Simulation summary

r2SCAN meta-GGA predicts that Pt_Os in Os₂NpSi₂ [I4/mmm] (substitution level 1/10) has a substitution energy of -1.1 eV.
HSE06 hybrid DFT predicts that VCa₆O₈ [Fm-3m] has a magnetic moment of 0.1 μB/atom.
r2SCAN meta-GGA predicts that Cu2SnBi [P-3m1] has a V/N of 20 A^3/atom.
r2SCAN meta-GGA predicts that v_Ge[0] (site 3 of 6) in SnGe₃ [C2/m] (32-atom supercell) has a calculated gap between the highest occupied and lowest unoccupied levels of 0.000 eV.
HSE06 hybrid DFT gives a neutral Co-on-Ni antisite in ZrCoNiZn [F-43m] (32-atom cell) (remark: doubtful: the cells may be in different spin or electronic states, so their differences needn't come from the stated change) a near-Fermi-level density of states (DOS, window half-width ≈ 0.4 eV) of 0.360 states/eV per atom and a total magnetic moment per cell of 7.272 Bohr magnetons.
DFT-LDA gives v_O[0] in ThOHCl [R-3m] (32-atom supercell, referenced to the pure elements) (remark: doubtful: it includes the strain energy of another functional's geometry) an energy of formation of 6.7 eV.
DFT (PBEsol) gives Cd4Al3GaAs4S4 [R3m] a formation energy from the elements of -0.6 eV per atom.
BLYP predicts that a (010) slab of Al₂CuPtRu₂ [Cmmm] (12.6 Å thick film) has a γ_surf of 1.7 J/m^2.
DFT-LDA predicts that In₂Zn₅Te₄Se₄ [C2] (remark: doubtful: it includes the strain energy of another functional's geometry) has a formation energy from the elements of -0.4 eV per atom.
MS-PBEl gives a substitutional Re impurity at the S site in 2H-GaS (1/16 substitution) a calculated largest spacing between adjacent energy levels near the Fermi level of 0.524 eV and a calculated gap between the highest occupied and lowest unoccupied levels of 0.524 eV. In the lab, undoped GaS (P63/mmc) shows a band gap of 2.53 eV.
DFT-LDA gives the (001) surface of Ti5C4O [Immm] (15.2 Å film) a work function φ of 3.8 eV.
HSE06 hybrid DFT gives ScSbO₃ [R3m] a hole effective mass mh* harmonically averaged over directions of 1.786 mₑ.
SCAN0 predicts that Li2O [Pnma] has a calculated largest spacing between adjacent energy levels near the Fermi level of 8.903 eV and a calculated gap between the highest occupied and lowest unoccupied levels of 8.903 eV. When Li2O (Fm-3m) is measured, the band gap is 8.0 eV.
r2SCAN meta-GGA predicts that Au₃CuNi₂Pt₆Co₄ [P1] (remark: doubtful: it includes the strain energy of another functional's geometry) has a formation energy from the elements of 0.0 eV per atom.
DFT (PBEsol) predicts that the (10-10) surface of Ti2TaC2N [P-3m1] (8.0 Å film) has a γ_surf of 3.8 J/m^2.
r2SCAN meta-GGA gives a (110) slab of chalcopyrite ZnSiSb₂ (8.5 Å thick film) a mean NN distance of 2.569 Å, a film thickness (nucleus to nucleus) of 7.284 Å and a shortest interatomic distance of 2.486 Å.